DFT results

Formula & Space group & System & Functional & Calculated electronic band gap [eV] & measured \\
\hline
Cu$_2$Au$_3$Ge & #65 & in the Cu$_2$Au$_3$Sn lattice & r²SCAN & 0.00 & - \\
Os$_4$IrCoSi$_2$ & #115 & - & r²SCAN & 0.00 & - \\
Pb$_4$ZnS$_4$Te & #87 & - & GGA-PBEsol & 0.21 & - \\
cubic Hf3N4 & I-43d & -3% biaxial strain in the (110) plane & QSGW & 1.99 & unstrained Hf3N4 (I-43d): band gap 1.8 eV (at an unstated temperature, by x-ray absorption and emission) \\
CdTiO3 & Pnma & - & GW (G0W0@PBE) & 3.67 & band gap 2.8 eV (powder, diffuse reflectance) \\
HfZrVSe$_6$ & #146 & in the HfZrVS$_6$ lattice & HSE06+D3(BJ) & 0.00 & - \\
C22H12N2O2S & P-1 & at 2 GPa & SCC-DFTB+LJ (tight binding) & 1.47 & - \\
Lu$_2$CN$_2$O$_2$ & #164 & - & HSE & 5.19 & - \\
chalcopyrite copper gallium ditelluride & - & uniaxial strain ∥ [110]: +1% & HSE & 1.30 & unstrained CuGaTe2 (chalcopyrite, I-42d): band gap 1.23 eV \\
In2NP & P3m1 & P3m1 order with 50% unlike pairs & HSE & 0.00 & - \\
C18H4F4N4S4 & P-1 & at 2 GPa & HSE06+D3 & 1.73 & - \\
TeAsI & #11 & under biaxial strain of +2.4% in the (100) plane, other dimensions fixed & evGW@r²SCAN & 1.50 & - \\
Pb$_5$Se$_2$I$_6$ & #12 & - & HSE & 2.21 & - \\
TiNi$_5$Cu$_2$ & #139 & ε$_{biax}$ = +0.8% in the (001) plane & HSE12 & 0.00 & - \\
LaCuO$_3$ & #167 & uniaxial strain ∥ [11$\bar{2}$0]: -1% & PBEsol+DMFT & 0.00 & - \\
Cu$_6$GeO$_8$ & #225 & at 6 GPa & PBEsol+SOC & 0.00 & - \\
CoAsO4 & Pnc2 & - & evGW0@PBEsol & 1.97 & - \\
Ti$_2$V$_3$Rh & #166 & in the Hf$_2$V$_3$Rh lattice & r²SCAN & 0.00 & - \\
PtLi & #59 & - & r²SCAN & 0.00 & - \\
divanadium nitride (V$_2$N) & #141 & - & WC & 0.00 & - \\
potassium hexafluorophosphate (KPF$_6$) & #148 & sheared by +5.4% between the [0001] and [11$\bar{2}$0] axes & GW (G0W0@r²SCAN) & 12.69 & - \\
TlHBr$_2$ & #140 & - & r²SCAN & 2.75 & - \\
LaZn$_4$Ga$_2$ & #65 & at 5 GPa & HSE12s & 0.00 & - \\
Ga$_2$Al$_2$NAs$_3$ & #8 & - & HSE12s & 0.26 & - \\
Zr$_3$W$_3$Ir$_2$ & #25 & - & HSE & 0.00 & - \\
Ag$_2$CoI$_4$ & #111 & ↑↑ spin arrangement & HSE & 2.63 & - \\
Y4PdCu2Zn & R-3m & - & HSE & 0.00 & - \\
MgCdHg2S4 & Pmm2 & - & PBEsol+D3(BJ) & 0.55 & - \\
RuO4 & C2/c & -2% biaxial strain in the (001) plane & TM & 2.72 & - \\
CoNiP & #129 & - & PBEsol+DMFT & 0.00 & - \\
C10H12O8 & P-1 & - & PBEsol+D3(BJ) & 2.96 & - \\
Hf$_3$Mo$_2$C$_3$N$_2$ & #139 & - & HSE & 0.00 & - \\